DFT results

At the r2SCAN level, Ta2Ni4AlGe5 (I4/mmm) shows a density of 9.968 g/cm³, a mean distance to the nearest neighbour of 2.564 Å, a lattice constant a of 4.115 Å, a lattice constant c of 19.41 Å, a mean distance from Al to its 4 nearest neighbours of 2.497 Å and a mean distance from Ge to its 4 nearest neighbours of 2.527 Å.

At the r2SCAN level, a (110)-oriented CdSiN2 surface (I-42d) (13.5 Å film) shows a surface energy of 1.99 J/m².

At the HISS level, a (100)-oriented SrGeOSe2 surface (P212121) (7.0 Å film) shows a calculated smallest direct gap of 3.764 eV. Experimentally, bulk SrGeOSe2 (P212121) has a band gap of 3.16 eV (UV-vis diffuse reflectance).

According to PET-OMat-S (machine-learned potential), Pb_Se (site 2 of 3) in hafnium triselenide (P21/m) (1 in 24) (remark: doubtful: it includes the strain energy of another functional's geometry) has a substitution energy of 0.15 eV.